First-principles data

* Nb2InO6 (space group C2/m), at a pressure of 16 GPa: r2SCAN meta-GGA atomic volume 12 Å³/atom
* C7H8O2Te (space group P-1), -1.5% uniaxial strain parallel to [010]: r²SCAN+D3(BJ) atomic volume 10 Å³/atom
* KBiTi2O6 (space group R3): LDA+U atomic volume 12 Å³/atom
* C12H12N2Te2 (space group P-1), at a pressure of 2 GPa: HSE06+D3 atomic volume 10 Å³/atom; vs measured: C12H12N2Te2 (P-1) at ambient pressure: volume = 11.63 Å³/atom (93 K, diffraction)